First-principles data

formula  space group  system  method  result  observed
Ta₃Ga  Cmmm  -  r2SCAN  crystallographic density Dx 14.66 g/cc; ⟨dNN⟩ 2.775 Å; unit-cell parameter a 3.485 Å; b-axis length 4.451 Å; c-axis lattice parameter 8.947 Å; average distance from the Ta site to its 14 nearest neighbors 3.032 Å  -
SrGeTeS₆  P312  -  r2SCAN  crystallographic density Dx 3.551 g/cc; ⟨dNN⟩ 2.465 Å; unit-cell parameter a 6.274 Å; c-axis lattice parameter 6.588 Å; average distance from the S site to its 2 nearest neighbors 2.434 Å  -
HgZnS₂  R-3m  -  PBE  crystallographic density Dx 7.167 g/cc; ⟨dNN⟩ 2.625 Å; unit-cell parameter a 3.764 Å; c-axis lattice parameter 18.70 Å; average distance from the Hg site to its 6 nearest neighbors 2.784 Å  -
SnWS₂Se₂  P3m1  -  rev-vdW-DF2  crystallographic density Dx 6.605 g/cc; ⟨dNN⟩ 2.552 Å; unit-cell parameter a 3.550 Å; c-axis lattice parameter 12.09 Å; average distance from the W site to its 6 nearest neighbors 2.532 Å  -
beta-GaN  -  -  LDA  crystallographic density Dx 6.275 g/cc; ⟨dNN⟩ 1.931 Å; unit-cell parameter a 4.459 Å; d_min(Ga–any atom) 1.931 Å  density 6.095 g/cm³ (zincblende), a = 4.49 Å
rocksalt InN  Fm-3m  starting from the Cmcm structure  PBE  crystallographic density Dx 8.198 g/cc; ⟨dNN⟩ 2.354 Å; unit-cell parameter a 4.708 Å; d_min(In–any atom) 2.354 Å  InN (P63mc): density 6.81 g/cm³ (298 K)
SiGe₃C₄  P-43m  +2% [001] uniaxial strain  PBEsol  crystallographic density Dx 5.267 g/cc; ⟨dNN⟩ 1.933 Å; shortest C–neighbor distance in the first coordination shell 1.906 Å; longest C–neighbour distance in the first coordination sphere 1.979 Å; mean lateral strain ε_lat -0.495 %  -
VTiSi₄  Amm2  -  PBEsol  crystallographic density Dx 4.365 g/cc; ⟨dNN⟩ 2.472 Å; unit-cell parameter a 3.557 Å; b-axis length 3.463 Å; c-axis lattice parameter 13.04 Å; average distance from the V site to its 10 nearest neighbors 2.590 Å  -
Y₂In₃BN₆  Cm  -  r2SCAN  crystallographic density Dx 5.865 g/cc; ⟨dNN⟩ 2.004 Å; unit-cell parameter a 12.36 Å; b-axis length 3.334 Å; c-axis lattice parameter 9.044 Å; conventional-cell β 110.3 °  -
pyrite-type FeTe₂  -  -  rev-vdW-DF2  crystallographic density Dx 8.450 g/cc; ⟨dNN⟩ 2.580 Å; unit-cell parameter a 6.253 Å; d_min(Fe–any atom) 2.580 Å  a = 6.293 Å (pyrite); FeTe2 (Pnnm): density 8.094 g/cm³ (300 K)
MnCoPd  I4mm  -  PBE  crystallographic density Dx 9.133 g/cc; ⟨dNN⟩ 2.527 Å; unit-cell parameter a 2.927 Å; c-axis lattice parameter 9.347 Å; average distance from the Mn site to its 4 nearest neighbors 2.462 Å  -
LaYRh6Sn4  P6/mmm  -  PBE  crystallographic density Dx 9.041 g/cc; ⟨dNN⟩ 2.774 Å; unit-cell parameter a 5.834 Å; c-axis lattice parameter 8.227 Å; average distance from the Rh site to its 8 nearest neighbors 2.788 Å  -
PbHgZn3S5  R3m  -  PBEsol  crystallographic density Dx 5.565 g/cc; ⟨dNN⟩ 2.403 Å; unit-cell parameter a 3.910 Å; c-axis lattice parameter 51.66 Å; average distance from the Pb site to its 4 nearest neighbors 2.803 Å  -
ZrIr₂  Fd-3m  -  PBEsol  crystallographic density Dx 15.91 g/cc; ⟨dNN⟩ 2.748 Å; unit-cell parameter a 7.350 Å; average distance from the Zr site to its 16 nearest neighbors 3.081 Å  a = 7.359 Å (diffraction)
Ag₂NbOsO₆  R-3  -  PBEsol  crystallographic density Dx 8.541 g/cc; ⟨dNN⟩ 2.028 Å; unit-cell parameter a 5.421 Å; c-axis lattice parameter 13.63 Å; average distance from the Ag site to its 3 nearest neighbors 2.370 Å  -
CdZnSn₂O₆  R3  -  PBE  crystallographic density Dx 6.665 g/cc; ⟨dNN⟩ 2.088 Å; unit-cell parameter a 5.478 Å; c-axis lattice parameter 14.70 Å; average distance from the Cd site to its 6 nearest neighbors 2.367 Å  -